Simulation summary

GGA-PBE run on Nb4As3P in C2 finished: V/N = 17.3 A^3/atom
LAK run on Sn2Si4C5Ge in P3m1, Bi on the Si site (site 4 of 4), x_Bi = 25% finished: density of states N(E) averaged over approximately EF ± 0.4 eV = 0.056 states/eV per atom
GGA-PBE run on Li2ZnSi3 in P3m1 finished: ΔEf = -0.12 eV/atom
r²SCAN run on Ti2GeO6 in C222 finished: orientationally averaged effective hole mass (harmonic average) = 2.333 mₑ
r²SCAN+rVV10 run on Co2NiSi6 in C2/m, neutral Co vacancy, 36-atom cell, from the pure elements (remark: doubtful: it includes the strain energy of another functional's geometry) finished: formation enthalpy = 2.63 eV
PBEsol+U run on PbS, slab cut parallel to the (001) plane, ≈15 Å thick, Pb → Sn substitution at the outermost Pb sites finished: calculated band gap = 0.46 eV
WC run on rock salt YN in Fm-3m, P on the N site, substituted fraction x = 1/16 finished: calculated energy gap between occupied and unoccupied states = 0.000 eV
HSE run on TaNbP2(010) surface in Pc, 14.1 Å thick film (remark: doubtful: the step to a band edge, which was taken from another method's bands, may not hold here) finished: CBM depth below vacuum = 3.60 eV
GGA-PBEsol run on In3GaP4 in Amm2 finished: Debye temperature ΘD from the average sound velocity = 318.9 K
HSE06@PBE run on GaAlO3(0001) surface in R-3, 17.9 Å thick film finished: calculated band gap = 5.30 eV; vs experimental value: GaAlO3 (alloy, R-3c): band gap 6.45 eV (film, XPS energy-loss onset)
PBE+D3(BJ) run on ScSbSTe2 in R3m finished: V/N = 26.5 A^3/atom
PBE+D3(BJ) run on YCl3 in C2/m, isolated sheet, layer count 1 finished: average nearest-neighbor distance = 2.640 angstrom, z_max − z_min of the atomic positions = 2.975 angstrom, lattice constant a = 6.810 angstrom
GGA-PBEsol run on m-HfO2(001) surface, 7.9 Å thick film finished: CBM depth below vacuum = 3.00 eV; vs experimental value: HfO2 (phase not stated): electron affinity 2.7 eV
GGA-PBE run on Si2CGe in P3m1, B substituting for Si (4-fold site), 1 in 18 (remark: doubtful) finished: density of states N(E) averaged over approximately EF ± 0.4 eV = 0.206 states/eV per atom
r²SCAN run on Ti2CS in P63/mmc, Co on the Ti site, substituted fraction x = 1/16 finished: density of states N(E) averaged over approximately EF ± 0.4 eV = 0.327 states/eV per atom, spin polarisation near the Fermi level = -3.95 %, net magnetic moment of the simulation cell (spin only) = 1.885 Bohr magnetons, largest on-site spin moment = 1.749 Bohr magnetons
HSE run on LiO4Br, Cl on the Br site in a sheet, substituted fraction x = 1/4 finished: CBM depth below vacuum = 4.08 eV
rev-vdW-DF2 run on CdCl2-type NiI2, neutral I interstitial, supercell size: 24 atoms finished: displacement d_max of the most displaced host atom = 0.387 angstrom
GGA-PBEsol run on TiO in P-6m2, (11-20) surface, 5.6 Å film finished: average nearest-neighbor distance = 2.026 angstrom, slab thickness d between the centres of the outermost atoms = 3.970 angstrom, shortest interatomic distance d_min = 1.974 angstrom
vdW-DF run on In3Ga2PAs4 in R3m, (11-20) surface, 8.4 Å film (remark: doubtful: it includes the strain energy of another functional's geometry) finished: E_surf = 0.49 J m⁻²
SevenNet-0 (machine-learned potential) run on rock salt ZrN(110) surface in Fm-3m, 4.9 Å thick film finished: E_surf = 2.31 J m⁻²
LAK run on Ti2SSe3, isolated sheet finished: electron work function = 5.32 eV
HSE06@PBE run on AgTlTe in Pnma finished: calculated band gap = 1.13 eV
GGA-PBEsol run on δ′-Ti2N in I41/amd, (101) surface, 11.2 Å film finished: E_surf = 2.67 J m⁻²
PBE+D3(BJ) run on PbSn3O4 in Pmm2, sheet, 1 layer (remark: doubtful) finished: CBM depth below vacuum = 2.66 eV